Zr3PtS3Se5 (P3m1)
functional: vdW-DF2
remark: doubtful: the gap is so narrow that the bands may be inverted
m_e*: 0.77 m_e

rhombohedral O₃V₂, ε_biax = -2% in the (11-20) plane
functional: optB88-vdW
DOS near E_F (about ±0.2 eV): 0.340 states/eV per atom
spin polarization P close to the Fermi level: 43.63 %
largest atomic spin magnetic moment: 1.006 μ_B
observed: unstrained O3V2 (R-3c): ordered moment = 1.2 μB (for V)

KMg2BO3Br2 (R32)
functional: SevenNet-0 (machine-learned potential)
ΔH_f: -2.3 eV per atom

ZrTiAs2 (P63mc)
functional: r2SCAN+D3(BJ)
DOS near E_F (about ±0.2 eV): 0.384 states/eV per atom

FH₃K₂Mg (No. 71)
functional: DFT (r2SCAN)
remark: without LO-TO splitting
highest phonon wavenumber at q = 0 (without LO–TO splitting): 1225 cm-1

Cd₆S₃SeTe₂ (No. 156)
functional: DFT (LDA)
remark: doubtful: it includes the strain energy of another functional's geometry
ΔH_f: -0.5 eV per atom

scheelite LuO₄V
functional: HLE16
computed min. direct gap: 2.577 eV
observed: LuO4V (I41/amd): band gap = 3.87 eV (luminescence excitation spectra)

BaNiO₈Si₂Sr₂ (No. 164)
functional: DFT (PBEsol)
ΔH_f: -2.7 eV per atom